| crystal | space group | system | functional | result | measured |
|---|---|---|---|---|---|
| AlCo<sub>5</sub>Fe<sub>2</sub> | Pbam | - | r2SCAN meta-GGA | enthalpy of formation -0.14 eV atom⁻¹ | - |
| (100) CrZr<sub>3</sub>P<sub>8</sub>O<sub>28</sub> surface | P1 | - | r2SCAN meta-GGA | surface energy 0.83 J m-2 | - |
| Zr5CuSn3 | P63/mcm | - | r2SCAN+rVV10 | modulus of rigidity (G) 73 GPa; elastic modulus (E) 182 GPa | - |
| VMg<sub>5</sub>O<sub>6</sub> | C2/m | - | HSE06 hybrid DFT | net spin moment 0.00 μB per atom | - |
| CdMgO<sub>2</sub> | R-3m | - | HSE06 hybrid DFT | computed lowest direct bandgap 3.44 eV; computed band gap including spin-orbit coupling 2.95 eV; calculated density 6.27 g/cm³; ΔE vs. competing phases 60 meV atom⁻¹ | - |
| (001) TiPb<sub>3</sub>O<sub>5</sub> surface | Pmmn | - | r2SCAN meta-GGA | ionisation energy 5.62 eV | - |
| Bi<sub>2</sub>Ba | P2<sub>1</sub>/m | - | HSE06 hybrid DFT | computed energy band gap 0.00 eV | - |
| TaZr<sub>2</sub>B<sub>6</sub> | P6/mmm | - | r2SCAN meta-GGA | enthalpy of formation -0.95 eV atom⁻¹ | - |
| In<sub>2</sub>Ba<sub>4</sub>Te<sub>2</sub>S<sub>5</sub> | P4/mbm | - | HSE06 hybrid DFT | computed lowest direct bandgap 2.94 eV; computed band gap including spin-orbit coupling 2.75 eV | - |
| Ni<sub>3</sub>CoGe<sub>4</sub> | P2<sub>1</sub>/m | - | r2SCAN meta-GGA | V/N 13.2 Å3/atom | - |
| (111) Zn<sub>2</sub>K<sub>4</sub>Cs<sub>2</sub>O<sub>5</sub> surface | P4<sub>2</sub>/mnm | - | r2SCAN meta-GGA | surface energy 0.36 J m-2 | - |
| InPu<sub>2</sub> | P6<sub>3</sub>/mmc | - | r2SCAN meta-GGA | lowest antisite pair formation energy 1.06 eV | - |
| inverse Heusler GaNiFe<sub>2</sub> | - | - | r2SCAN meta-GGA | net spin moment 1.33 μB per atom | saturation moment per atom = 1.222 μB (inverse Heusler, Hg2CuTi type, SQUID magnetometry) |
| Rb3SnBr6 | R-3 | - | TASK | computed smallest vertical gap minus fundamental gap at the TASK level 0.12 eV | - |
| BaPtGa | P213 | (211) surface | r2SCAN meta-GGA | surface energy 0.77 J m-2 | - |
| MoGa<sub>2</sub>O<sub>6</sub> | P4<sub>2</sub>/mnm | Si interstitial defect (Si<sub>i</sub>) | r2SCAN meta-GGA | binding energy of a single interstitial Si atom 4.72 eV; relaxation volume Ω<sub>rel</sub> of an interstitial silicon atom 19.1 Å^3; Si-induced change in net cell magnetic moment (one atom added) 4 Bohr magnetons | - |